We ran PET-MAD-S 1.6 (machine-learned potential) on TaSi2CGe2 [Imm2, No. 44] and found that its formation energy is 0.27 eV/atom.
When TiGaB [P-6m2] (+1% biaxial strain in the (0001) plane) is calculated with PBEsol (remark: without LO-TO splitting), the highest zone-center phonon frequency is 613 cm-1.
We ran PBEsol on YTiInGa [F-43m, No. 216] (remark: not the ground state) and found that its formation energy is -0.29 eV/atom.
When B2 MnPd (+1.2% biaxial strain in the (001) plane) is calculated with HSE06 (remark: not the ground state), the density of states within about 0.2 eV of the Fermi level is 0.311 states/eV per atom, the spin polarisation near the Fermi level is -16.93 %, the largest spin moment on one atom is 4.468 μB and the mean in-plane stress, positive in tension is -1.388 GPa. Experiment gives unstrained MnPd (CuAuI type, P4/mmm) an ordered moment of 4.4 μB (for Mn, 298 K, neutron diffraction).
We ran HSEsol+SOC on Cs2GeP2 [Ibam, No. 72] (-3.6% biaxial strain in the (100) plane) and found that its computed band gap is 1.83 eV.
When Pb2InO3F [P4/nmm, No. 129] is calculated with optB86b-vdW, the hole mass (harmonic mean over directions) is 0.805 m_e.
We ran PBEsol+DMFT on Cu4SSeTe2 [P3m1] (+1% biaxial strain in the (10-10) plane) and found that its largest lasting moment of a d shell in the paramagnet is 0.027 μB, its largest instantaneous moment of a d shell is 0.475 μB and its mass enhancement of the quasiparticles is 1.015.
When MnOsAl [P4/nmm] (-1% uniaxial strain along [100]) is calculated with r2SCAN, the volume is 12.5 Å³/atom.
We ran BLYP on KLiTa2O6 [Fm-3m, No. 225] and found that its volume is 13.0 Å³/atom.
We ran MACE-MPA-0 (machine-learned potential) on LaGdLu2Co4Si4 [Imm2, No. 44] and found that its formation energy is -0.71 eV/atom.
We ran MACE-MPA-0 (machine-learned potential) on MgCd2Ti3Ru3Ir3 [Imm2, No. 44] and found that its bulk modulus is 187 GPa.
We ran r2SCAN on La2VAsO8 [I-4m2, No. 119] and found that its density is 4.872 g/cm³, its mean distance to the nearest neighbour is 1.834 Å, its lattice constant a is 7.431 Å, its lattice constant c is 6.563 Å, its mean distance from V to its 4 nearest neighbours is 1.716 Å and its mean distance from As to its 4 nearest neighbours is 1.700 Å.
When TaNbCN [P-3m1] is calculated with PET-MAD-S 1.6 (machine-learned potential), the lowest optical phonon at the zone centre (negative if imaginary) is 82.13 cm⁻¹.
We ran r2SCAN on BaAl2B2O7 [R32, No. 155] and found that its formation energy is -2.71 eV/atom.
When ZnInPS [R3m] is calculated with PBEsol, the volume is 22.5 Å³/atom.
When Ti4Pt4SnSi3 [I-42m] is calculated with PBEsol, the formation energy is -0.94 eV/atom.
When CaCuGe [P4/nmm, No. 129] is calculated with PET-OMat-S (machine-learned potential), the volume is 20.3 Å³/atom. When CaCuGe (Pna21) is measured, the volume is 19.46 Å³/atom (diffraction).
We ran HSE06 on Cs2Rb3KAt6 [Cm, No. 8] and found that its density is 4.424 g/cm³, its mean distance to the nearest neighbour is 3.801 Å, its lattice constant a is 28.33 Å, its lattice constant b is 5.435 Å, its lattice constant c is 9.415 Å and its β of the conventional cell is 109.4 °.
When stannite Cu2HgSiTe4 is calculated with vdW-DF-cx, the volume is 27.8 Å³/atom.
We ran HSE06 on Ba2Mg3Ag [R-3m] and found that its computed band gap is 0.00 eV.
When TaCoGe [P4/nmm] is calculated with r2SCAN, the lowest optical phonon at the zone centre (negative if imaginary) is 92.07 cm⁻¹.
We ran PBEsol on Ge2N2O [Cmc21, No. 36] (+3% uniaxial strain along [010], other dimensions held) (remark: without LO-TO splitting) and found that its highest zone-center phonon frequency is 877 cm-1.
When SrAg2Te2 [P-3m1] is calculated with WC, the lowest optical phonon at the zone centre (negative if imaginary) is 27.85 cm⁻¹.
When CsYSe2 [R-3m] is calculated with r2SCAN, the volume is 32.6 Å³/atom.
When InNbO4 [Cmcm, No. 63] is calculated with PET-OMAD-S (machine-learned potential), the shear modulus (Hill average) is 34.39 GPa, the Young's modulus (Hill average) is 88.49 GPa, the Poisson's ratio (Hill average) is 0.287, the longitudinal speed of sound in a polycrystal is 4.750 km/s, the transverse speed of sound in a polycrystal is 2.598 km/s and the elastic Debye temperature is 351.6 K.
We ran LDA on Cd2GeO4 [C2/m] and found that its hole mass (harmonic mean over directions) is 1.563 m_e.
We ran r²SCANh on Sr5CaGe2O2 [I4/mmm, No. 139] and found that its volume is 24.8 Å³/atom.
When CsRbK2MgAs2 [R3m, No. 160] is calculated with PBEsol, the computed band gap is 0.35 eV.
When 4H-SiC (-1% biaxial strain in the (11-20) plane) is calculated with r2SCAN, the energy relative to the unstrained cell is 3.836 meV/atom and the mean in-plane stress, positive in tension is -5.932 GPa.
When Ga6AlAsSb6 [Imm2, No. 44] is calculated with PBEsol, the transverse speed of sound in a polycrystal is 2.457 km/s and the elastic Debye temperature is 268.5 K.
When In4SnO8 [C2/m, No. 12] (-2.4% uniaxial strain along [001], other dimensions held) is calculated with HSE06, the computed band gap is 2.90 eV.
We ran EAM (force field) on Ta2CoAl3 [R-3m] (+1% uniaxial strain along [11-20]) (remark: doubtful: it relaxed to a cell whose proportions differ from the given one's by over 8%) and found that its energy relative to the unstrained cell is 0.466 meV/atom and its uniaxial stress, positive in tension is 0.930 GPa.